Calculated properties

r2SCAN gives rocksalt calcium telluride [Fm-3m] a lattice constant a of 6.389 Å, a density of 4.270 g/cm³, a mean distance to the nearest neighbour of 3.195 Å, a shortest distance from Te to its first shell of neighbours of 3.195 Å and a longest distance from Te to its first shell of neighbours of 3.195 Å. When CaTe (Fm-3m) is measured, a = 6.356 Å (NaCl type, 298 K) and the density is 4.33 g/cm³ (B1).
r2SCAN gives arsenic(III) oxide (As2O3) [P31c] (at p = 10 GPa) a lattice constant a of 7.171 Å, a lattice constant c of 5.360 Å, a density of 5.505 g/cm³ and a change in volume of -22.69 %. Experimentally, As2O3 (cubic, Fd-3m) at ambient pressure has a density of 3.87 g/cm³.
r2SCAN gives Al4P3As [Amm2] a lattice constant a of 3.906 Å, a lattice constant b of 7.810 Å, a lattice constant c of 11.04 Å, a density of 2.719 g/cm³, a mean distance to the nearest neighbour of 2.379 Å and a shortest distance from Al to its first shell of neighbours of 2.366 Å.
rVV10 gives VWSe2Te2 [P-6m2] a lattice constant a of 3.477 Å, a lattice constant c of 13.64 Å, a density of 7.535 g/cm³ and a mean distance to the nearest neighbour of 2.653 Å.
r2SCAN predicts that HgZn4S5 [I-4] has a lattice constant a of 8.670 Å, a lattice constant c of 5.501 Å, a density of 4.999 g/cm³, a mean distance to the nearest neighbour of 2.357 Å, a shortest distance from Zn to its first shell of neighbours of 2.334 Å and a longest distance from Zn to its first shell of neighbours of 2.346 Å.
r2SCAN predicts that chalcostibite CuSbS2 [Pnma] (-0.5% uniaxial strain along [001]) has a lattice constant a of 6.087 Å, a lattice constant b of 3.798 Å, a lattice constant c of 14.49 Å, a density of 4.947 g/cm³, a mean distance to the nearest neighbour of 2.328 Å and a shortest distance from Sb to its first shell of neighbours of 2.441 Å. Experimentally, CuSbS2 (orthorhombic chalcostibite, Pnma) has a = 6.021, b = 3.802, c = 14.501 Å (powder XRD, on the paper's own axes). Experimentally, unstrained CuSbS2 (chalcostibite, Pnma) has a density of 4.95 g/cm³ (natural mineral).
r2SCAN gives CdZn4S4Se [R3m] a lattice constant a of 3.891 Å, a lattice constant c of 48.54 Å, a density of 4.548 g/cm³ and a mean distance to the nearest neighbour of 2.370 Å.
r2SCAN predicts that Na2BeGeSe3S [P1] (+0.75% biaxial strain in the (001) plane) has a lattice constant a of 6.364 Å, a lattice constant b of 6.349 Å, a lattice constant c of 6.436 Å, a density of 3.501 g/cm³, a mean distance to the nearest neighbour of 2.350 Å and a shortest distance from Na to its first shell of neighbours of 2.781 Å.
r2SCAN gives CsRbCa2Bi2 [P4mm] a lattice constant a of 5.495 Å, a lattice constant c of 8.826 Å, a density of 4.464 g/cm³ and a mean distance to the nearest neighbour of 3.461 Å.
r2SCAN predicts that VIr2Rh [P4/mmm] ((110) in-plane biaxial strain of +1%) has a lattice constant a of 3.818 Å, a lattice constant c of 3.812 Å, a density of 16.09 g/cm³, a mean distance to the nearest neighbour of 2.679 Å, a shortest distance from V to its first shell of neighbours of 2.679 Å and a longest distance from V to its first shell of neighbours of 2.720 Å.
r2SCAN predicts that Si2GeSn [P3m1] (at p = 0.5 GPa) has a lattice constant a of 4.046 Å, a lattice constant c of 6.746 Å, a density of 4.298 g/cm³, a mean distance to the nearest neighbour of 2.449 Å, a shortest distance from Ge to its first shell of neighbours of 2.399 Å and a longest distance from Ge to its first shell of neighbours of 2.556 Å.
r2SCAN predicts that LaAuGa6 [P4/mmm] (at p = 5 GPa) has a lattice constant a of 4.433 Å, a lattice constant c of 7.599 Å, a density of 8.386 g/cm³, a mean distance to the nearest neighbour of 2.607 Å, a shortest distance from La to its first shell of neighbours of 3.302 Å and a longest distance from La to its first shell of neighbours of 3.354 Å.